{"compound": "LaYW2N6", "space_group": "Amm2", "method": "rVV10", "calculated bandgap energy [eV]": 1.3}
{"compound": "Li2MgCdAs2", "space_group": "P-4m2", "method": "DFT-LDA", "cell volume per atom [Å^3/atom]": 19}
{"compound": "Ag2SiSe3", "space_group": "P21/c", "system": "-1.2% uniaxial strain parallel to [010]", "method": "r2SCAN meta-GGA", "remark": "without LO-TO splitting", "maximum zone-center phonon frequency (no LO-TO splitting) [cm^-1]": 462}
{"compound": "double perovskite strontium aluminum tantalate", "method": "DFT (PBEsol)", "isotropic Poisson ratio (VRH)": 0.242, "longitudinal wave speed c_L in a polycrystal [km/s]": 7.059, "transverse sound velocity v_t of the polycrystalline aggregate [km/s]": 4.120, "Debye temperature derived from elastic moduli [K]": 598.6}
{"compound": "Ga3Al2P2Bi3", "space_group": "R3m", "method": "AM05", "remark": "doubtful: it includes the strain energy of another functional's geometry", "E_form [eV per atom]": 0.0}
{"compound": "Y4MgAg", "space_group": "P4/mmm", "method": "MACE-MPA-0 (machine-learned potential)", "bulk modulus K [GPa]": 40}
{"compound": "CaAg4P2", "space_group": "Cmmm", "system": "ε_biax = -0.8% in the (001) plane", "method": "DFT-LDA", "density of states within about 0.2 eV of the Fermi energy [states/eV per atom]": 0.261}
{"compound": "KRhF6", "space_group": "R-3", "system": "at 20 GPa", "method": "DFT (PBEsol)", "cell volume per atom [Å^3/atom]": 10}
{"compound": "InAlN2", "space_group": "P3m1", "system": "ε_biax = +0.5% in the (11-20) plane", "method": "PET-MAD-S 1.6 (machine-learned potential)", "cell volume per atom [Å^3/atom]": 13}
{"compound": "SrBaMgPAs", "space_group": "Cmc21", "method": "r2SCAN+D3(BJ)", "cell volume per atom [Å^3/atom]": 29}
{"compound": "Sc4In3N7", "space_group": "Immm", "method": "r2SCAN meta-GGA", "a [angstrom]": 3.243, "length of lattice vector b [angstrom]": 4.574, "lattice parameter c [angstrom]": 22.49, "volumetric mass density [g/cm³]": 6.194, "mean nearest-neighbour (NN) spacing [angstrom]": 2.246}
{"compound": "Sr2PCl", "space_group": "R-3m", "method": "DFT-LDA", "directional harmonic mean hole mass ⟨1/m_h*⟩⁻¹ [m0]": 0.652}
{"compound": "RbMgAsBrCl5", "space_group": "P1", "method": "HSE06 hybrid DFT", "highest zone-center phonon frequency of the computed cell [cm^-1]": 309.4, "mixing energy relative to RbMgAsCl6 and RbMgAsBr6 in the P312 structure [meV/atom]": -0.353}
{"compound": "W6PtAg", "space_group": "Pm-3", "system": "at the lattice parameters of Nb6PtAg", "method": "optB88-vdW", "calculated bandgap energy [eV]": 0.0}
{"compound": "Cr6AlGe", "space_group": "Pm-3", "system": "on the lattice of Mo6AlGe", "method": "MACE-MPA-0 (machine-learned potential)", "remark": "without LO-TO splitting", "maximum zone-center phonon frequency (no LO-TO splitting) [cm^-1]": 234}
{"compound": "Sc2SbBi", "space_group": "P63/mmc", "system": "+1.5% biaxial strain in the (0001) plane, other dimensions held", "method": "r2SCAN meta-GGA", "mean nearest-neighbour (NN) spacing [angstrom]": 2.991, "smallest first-neighbour distance of antimony [angstrom]": 2.969, "distance from antimony to the furthest atom in its first coordination sphere [angstrom]": 2.969}
{"compound": "SrNiSeO6", "space_group": "P312", "method": "DFT-LDA", "frequency of the lowest Γ-point optical mode (negative values denote imaginary frequencies) [cm^-1]": 132.2}
{"compound": "Pb6ZnSe7", "space_group": "I4/mmm", "method": "DFT (PBEsol)", "cell volume per atom [Å^3/atom]": 27}
{"compound": "In2GaSb3", "space_group": "I-4m2", "method": "DFT (PBEsol)", "remark": "without LO-TO splitting", "maximum zone-center phonon frequency (no LO-TO splitting) [cm^-1]": 201}
{"compound": "La4Mg3Ga", "space_group": "R-3m", "method": "r2SCAN meta-GGA", "density of states within about 0.2 eV of the Fermi energy [states/eV per atom]": 1.050}
{"compound": "LaTaNbCu2", "space_group": "I-4m2", "method": "optB88-vdW", "density of states within about 0.2 eV of the Fermi energy [states/eV per atom]": 1.322}
{"compound": "PbCdZn6Se8", "space_group": "P-42m", "method": "HSE12s", "calculated bandgap energy [eV]": 1.1}
{"compound": "GaAlN2", "space_group": "R3m", "system": "external pressure of 6 GPa", "method": "GW (G0W0@r2SCAN)", "calculated E_g^dir [eV]": 4.617}
{"compound": "alpha-B", "space_group": "R-3m", "system": "+2.4% biaxial strain in the (0001) plane", "method": "MACE-MPA-0+D3(BJ) (machine-learned potential)", "strain energy E_s [meV/atom]": 12.08, "average in-plane stress (tensile positive) [GPa]": 11.29}
{"compound": "Si5C3SnGe", "space_group": "Cm", "method": "HSE06 hybrid DFT", "calculated bandgap energy [eV]": 0.0}
{"compound": "epsilon-indium(II) selenide", "system": "-3% uniaxial strain parallel to [0001]", "method": "HSE06+D3", "a [angstrom]": 4.042, "lattice parameter c [angstrom]": 16.61, "volumetric mass density [g/cm³]": 5.478, "mean nearest-neighbour (NN) spacing [angstrom]": 2.639, "smallest first-neighbour distance of selenium [angstrom]": 2.639, "distance from selenium to the furthest atom in its first coordination sphere [angstrom]": 2.639, "measured": "unstrained InSe (P-6m2): a = 4.005, c = 16.64 Å (X-ray diffraction); unstrained InSe (rhombohedral, R3m): density = 5.59 g/cm³"}
{"compound": "LuNbO4 (lutetium orthoniobate)", "space_group": "P2/c", "method": "r2SCAN meta-GGA", "remark": "without LO-TO splitting", "maximum zone-center phonon frequency (no LO-TO splitting) [cm^-1]": 807}
{"compound": "MnHfN2", "space_group": "P3m1", "method": "r2SCAN+rVV10", "remark": "doubtful: a missing or small moment may come from starting with too little spin, or none", "E_form [eV per atom]": -1.0}
{"compound": "LaRh2Zn3", "space_group": "P6/mmm", "system": "+2% uniaxial strain parallel to [1-100]", "method": "HSE06 hybrid DFT", "calculated bandgap energy [eV]": 0.0}
{"compound": "Lu2AlSi2", "space_group": "Immm", "method": "r2SCAN meta-GGA", "E_form [eV per atom]": -0.7}
{"compound": "8H-zinc monosulfide", "space_group": "P63mc", "system": "ε_biax = -0.8% in the (11-20) plane", "method": "DD-RSH-CAM", "calculated bandgap energy [eV]": 4.1, "measured": "unstrained ZnS (8H, P63mc): band gap = 3.83 eV"}
{"compound": "ZrNi5", "space_group": "Cmmm", "system": "+1.6% uniaxial strain parallel to [010]", "method": "AM05", "cell volume per atom [Å^3/atom]": 12}